First-principles data

We ran r2SCAN+rVV10+SOC on a neutral Te vacancy in Mo2SSe2Te (Pmn21) (24-atom cell, from the pure elements) and found that its defect formation energy is 2.22 eV.

We ran r2SCAN+SOC on a neutral Si vacancy (next to 1 Mo, 5 Si and 4 W) in MoWGeSi3 (P4/mmm) (cell size N_atoms = 48) and found that its density of states within about 0.4 eV of the Fermi level is 0.249 states/eV per atom.

We ran SCAN+rVV10 on Al6CuTa (P4/mmm) and found that its density of states within about 0.4 eV of the Fermi level is 0.501 states/eV per atom.

When MgSr8Ba2 (C2/m) is calculated with PBEsol (remark: without LO-TO splitting), the top optical phonon is 115 cm-1.

When the (100) surface of SrCoSi (P4/nmm) (9.7 Å film) is calculated with PBEsol, the surface energy is 1.21 J/m2.

We ran LDA on a (100)-oriented NiTi2 surface (I4/mmm) (13.4 Å thick film) and found that its work function is 3.56 eV.

When the (11-20) surface of Y2CF2 (P-3m1) (9.1 Å film) is calculated with r2SCAN+D3(BJ), the ionization energy is 3.00 eV.

When CuPdSr2As2 (Amm2) is calculated with PET-OMat-S (machine-learned potential), the volume is 23.6 Å³/atom.

When the (001) surface of Au3InSbBi (P21/m) (8.8 Å film) is calculated with PBEsol, the work function is 4.40 eV.

When P substituting for Se in CdAl2S3Se (P1) (1 in 5) is calculated with r2SCAN, the lattice constant a is 5.626 Å, the lattice constant b is 5.683 Å, the lattice constant c is 6.445 Å, the mean distance from the doped site to its 3 nearest neighbours is 2.399 Å and the change in volume per atom is 0.173 %.

We ran HSE06 on Au2Tl2Th2SeS5 (Amm2) and found that its median energy of the optical transitions is 5.248 eV.

When Mg2Sr2SiGe (P4mm) is calculated with r2SCAN+D3(BJ)-ATM, the density of states within about 0.4 eV of the Fermi level is 0.081 states/eV per atom.

When the (110) surface of cesium hexafluoroplatinate(IV) (Fm-3m) (12.7 Å thick film) is calculated with PBEsol, the electron affinity is 4.04 eV.

We ran HSE06 on Hf4TiC5 (I4/m) and found that its calculated band gap is 0.00 eV.

When substitutional Mn on the Cu site (site 1 of 3) in AlGa3Cu4Sc2 (P-4m2) (substituted fraction x = 1/16) is calculated with PBEsol, the density of states within about 0.4 eV of the Fermi level is 0.540 states/eV per atom, the spin polarisation near the Fermi level is -1.30 %, the net spin moment of the cell is 3.048 μB and the largest spin moment on one atom is 3.008 μB.

When Al2Au3Ag (Amm2) is calculated with PBEsol, the mean distance from Ag to its 14 nearest neighbours is 2.952 Å.

We ran vdW-DF-cx on TiTe2 (P63mc) and found that its density of states within about 0.2 eV of the Fermi level is 0.519 states/eV per atom.

We ran HSE06 on substitutional Bi on the As site (next to 3 Pd and 6 Zr) in PdZrAs (P31m) (substituted fraction x = 1/9) (remark: doubtful: the average over energy may be far from the value at the Fermi level itself, and can even change the other way) and found that its density of states within about 0.4 eV of the Fermi level is 0.497 states/eV per atom.

When an atomically thin sheet of Sb6S2Se2Te5 (C2/m) (1-layer) is calculated with LDA, the electron affinity is 4.72 eV.

When a (11-20)-oriented Al3GaN2P2 surface (P3m1) (8.7 Å thick film) is calculated with LDA (remark: doubtful: it includes the strain energy of another functional's geometry), the surface energy is 0.56 J/m2.

We ran r2SCAN on neutral antisite Si on the Nb sublattice (site 1 of 3) in Nb10Si6C (P-31m) (cell size N_atoms = 34) and found that its density of states within about 0.4 eV of the Fermi level is 0.433 states/eV per atom.

When Ga3Pd2NiMg3 (P-62m) is calculated with r2SCAN-L (remark: doubtful: the cell and its end members may not have kept one structure), the energy of mixing from MgPdGa and MgNiGa in the P-62m structure is -20.10 meV/atom.

When a (110)-oriented C54 titanium disilicide surface (4.1 Å thick film) is calculated with LDA, the density of states within about 0.2 eV of the Fermi level is 0.527 states/eV per atom.

We ran PET-OMat-S (machine-learned potential) on PtY5Se4 (I4/mmm) (remark: without LO-TO splitting) and found that its top optical phonon is 195 cm-1.

We ran HSE06 on a (100)-oriented AlGa2Mn3 surface (Cmmm) (7.6 Å thick film) and found that its net moment is 1.91 μB/atom.

We ran HSE06 on Ga5Sb2AsSe3 (Pmm2) and found that its volume is 27.1 Å³/atom.

We ran BEEF-vdW on MnPdAu4Ni6 (Pmm2) (remark: doubtful: it includes the strain energy of another functional's geometry) and found that its energy of formation is 0.13 eV/atom.

When undoped Lu2SiO5 (C2/c) is measured, the optical gap is 6.6 eV (8 K). We ran DD-r2SCANH on S substituting for O (site 2 of 5) in Lu2SiO5 (P21/c) (1 in 20) and found that its calculated widest gap near the Fermi level is 7.077 eV and its calculated gap between filled and empty levels is 7.077 eV.

We ran PBEsol on Ir11PdTa4 (P4/mmm) (pair in the middle configuration) (remark: doubtful) and found that its interaction energy of the pair (negative for attraction) is 0.086 eV.

We ran HSE06 on P substituting for Se (site 2 of 3) in a sheet of NiTa2Se6 (1 in 18) (remark: doubtful) and found that its work function is 5.66 eV.

When Ga7Te10 (R32) is calculated with PBEsol, the calculated widest gap near the Fermi level is 0.802 eV and the calculated gap between filled and empty levels is 0.802 eV.

We ran LDA on a (001)-oriented lutetium dodecaboride surface (Fm-3m) (11.1 Å thick film) and found that its density of states within about 0.2 eV of the Fermi level is 0.174 states/eV per atom.